Computed values

Hf3ZrO (Cm)
functional: r2SCAN
hafnium 5d density of states at the Fermi energy per eV per hafnium atom: 0.58
zirconium 4d density of states at the Fermi energy per eV per zirconium atom: 0.65
oxygen 2p density of states at the Fermi energy per eV per oxygen atom: 0.030

Fe2InI8 (#8)
functional: r2SCAN+U+rVV10
number of 3d electrons per iron atom in filled states: 6.2
barycentre of the filled part of the Fe 3d band referenced to the valence band edge Ev: -4.83 eV
number of 5s electrons per indium atom in filled states: 1.1
barycentre of the filled part of the In 5s band referenced to the valence band edge Ev: -5.93 eV
number of 5p electrons per indium atom in filled states: 1.7
number of 5p electrons per iodine atom in filled states: 5.3

RbPuH2Cl8 (#2)
functional: r2SCAN+rVV10 shifted to the HSE06 gap
589 nm refractive index along an indicatrix axis inclined at 48° to a: 1.86
n(589 nm) at 33° from c: 1.90
refractive index n at 49° from [010] (λ = 589 nm): 1.95

ScRh2Sb2 (#59)
functional: r2SCAN
number of 5p electrons per antimony atom in filled states: 3.3
mean energy of the filled antimony 5p states measured from the Fermi level: -3.95 eV

CsNdP4O12 (P21/c)
functional: HSE06
remark: 4f levels left out
calculated Eg: 7.54 eV

Sr2NiAs3 (#69)
functional: r2SCAN
bare plasma frequency ωpl: 2.74 eV
rms band velocity at the Fermi level: 3.84 ×10⁵ m/s
ρ·λ: 28.3 ×10⁻¹⁶ Ω m²
minimum plasma energy ħω_p: 1.19 eV
ħω_p (max): 4.13 eV
ρλ product along the best axis: 13.8 ×10⁻¹⁶ Ω m²

Rb2CuAgH4 (#70)
functional: r2SCAN
electron effective mass me* along the a direction: 0.27 m_0
electron mass parallel to the b-axis: 0.49 m_0
c-axis electron effective mass: 0.61 m_0

C7H7NO4S (#14)
functional: HSE06
calculated Eg: 3.87 eV

TlF (#129)
functional: r2SCAN+rVV10 shifted to the HSE06 gap
absorption threshold for vertical transitions at α = 1 μm⁻¹: 3.85 eV
calculated optical absorption onset relative to Eg: 0.24 eV
absorption threshold for vertical transitions at α = 10 μm⁻¹: 3.96 eV
α_direct at λ = 589 nm: 0.00 per μm
ideal solar cell efficiency for a 0.5 μm thick absorber with direct absorption only: 0.2 %

HfTiZnIn (#99)
functional: r2SCAN
C11: 177 GPa
C12: 64.3 GPa
C13: 79.8 GPa
C33: 160 GPa
C44: 83.8 GPa
C66: 48.1 GPa

CuC2N8·H2O (#15)
functional: r2SCAN
C11: 200 GPa
C12: 72.5 GPa
C13: 61.9 GPa
C22: 64.5 GPa
C23: 40.7 GPa
C33: 46.0 GPa

Cs3(SeO4)2 (#5)
functional: r2SCAN
net spin moment: 0.08 μB per atom

C16H20Cl2FeMnN6O2 (#2)
functional: r2SCAN+rVV10 shifted to the HSE06 gap
refractive index in the long-wavelength limit: 1.71
electronic part of the relative permittivity (εel): 2.92
n at 589 nm: 1.73
long-wavelength Δn: 0.143
birefringence at 589 nm: 0.156
Abbe's number: 47

La4CeTh3N8 (#166)
functional: r2SCAN
nearest-neighbour Th–N distance: 2.53 Å
nearest-neighbour Ce–N distance: 2.57 Å
nearest-neighbour La–N distance: 2.67 Å

K2Pu2HfTe6 (#12)
functional: r2SCAN+rVV10
mean Bader effective charge QB of K: 0.80 e
mean Bader effective charge QB of Pu: 1.60 e
mean Bader effective charge QB of Hf: 1.90 e
mean Bader effective charge QB of Te: -1.12 e

CaSiN2 (Pbca)
functional: r2SCAN+SOC
Eg (r2SCAN+SOC): 4.01 eV
observed: optical gap = 4.5 eV (at an unstated temperature, by diffuse reflectance)